Computed values

Compound & Space group & Case & lab value & Theory & Remark & Result \\
\hline
perovskite SrTiO3 with 1 Sr vacancy and 1 O vacancy in 4 formula units & - & lowest arrangement found, stress-free, space group P1 & - & HSE06 on r2SCAN+rVV10 geometries & not checked against measurements & calculated band gap 3.69 eV \\
m-ZrO2 (space group P21/c) with substitutional Al at 12.5% and Ti at 6.25% of cation sites plus charge-compensating vacancies at 3.12% of O sites & - & zero stress, one Zr26Al4Ti2O62 special quasirandom structure (SQS) & - & HSE06 on r2SCAN+rVV10 geometries & not checked against measurements & calculated band gap (counting any defect levels) 4.60 eV \\
polar orthorhombic (Pca21) Hf0.5Zr0.5O2 with Dy on 6.25% of the cation sites and compensating vacancies on 1.56% of the O sites & - & zero stress, one Hf15Zr15Dy2O63 special quasirandom structure (SQS) & - & r2SCAN+rVV10 & not checked against measurements; 4f levels left out & calculated band gap (counting any defect levels) 3.77 eV \\
P21/c-HfO2 & - & polar-phase (111) in-plane lattice, ε_∥ = -2%, this phase in its lowest-energy epitaxial orientation & - & HSE06 on r2SCAN+rVV10 geometries & not checked against measurements; the monoclinic phase is strongly distorted & calculated band gap 6.27 eV \\
wurtzite-type Al0.75Sc0.25N containing O at 12.5% of anion sites and charge-balancing cation vacancies at 4.17% of cation sites & - & zero stress, one Al34Sc12N42O6 special quasirandom structure (SQS) & - & HSE06 on r2SCAN+rVV10 geometries & this method missed its lab check & calculated band gap (counting any defect levels) 4.16 eV \\
antipolar Pbca ZrO2 doped with 12.5 cat.% Ce that successively fills adjacent cation planes perpendicular to the b axis of the polar phase & - & σ = 0, Zr28Ce4O64 supercell & - & DFT (LDA) & not checked against measurements & calculated band gap (counting any defect levels) 2.24 eV \\
Zn and Hf co-doped wurtzite GaN (4.17% and 4.17% of cation sites, respectively) & - & zero stress, one Ga44Zn2Hf2N48 special quasirandom structure (SQS) & - & HSE06 on r2SCAN+rVV10 geometries & this method missed its lab check & calculated band gap (counting any defect levels) 3.11 eV \\
Li and V co-doped wurtzite AlN (4.17% and 4.17% of cation sites, respectively) & - & no applied stress, one quasirandom Al44Li2V2N48 supercell, lowest-energy route found for polarity inversion of 48 f.u., path unconstrained & - & HSE06 on r2SCAN+rVV10 geometries & - & calculated band gap (at the transition state) 2.04 eV \\
scandium-doped wurtzite AlN (37.5% of cation sites) & - & no applied stress, one quasirandom Al30Sc18N48 supercell, lowest-energy route found for polarity inversion of 48 f.u., path unconstrained & - & HSE06 on r2SCAN+rVV10 geometries & - & calculated band gap (at the transition state) 2.77 eV \\
Hf0.5Zr0.5O2, tetragonal, S.G. P42/nmc, 3.12% of cation sites occupied by C & - & zero stress, one Zr16Hf15CO64 special quasirandom structure (SQS) & - & HSE06 on r2SCAN+rVV10 geometries & not checked against measurements; the tetragonal cell is distorted, and is tetragonal only on average & calculated band gap (counting any defect levels) 5.79 eV \\
Ruddlesden-Popper Sr2TiO4 & I4/mmm & - & band gap = 3.52 eV (powder, 295 K, diffuse reflectance) & DD-PBE0 on r2SCAN+rVV10 geometries & - & calculated band gap 3.82 eV \\
layered hexagonal (held flat) GaN with Y on 16.7% of the cation sites & - & stress-free, one quasi-random Ga40Y8N48 cell & - & HSE06 on r2SCAN+rVV10 geometries & this method missed its lab check & calculated band gap (counting any defect levels) 2.36 eV \\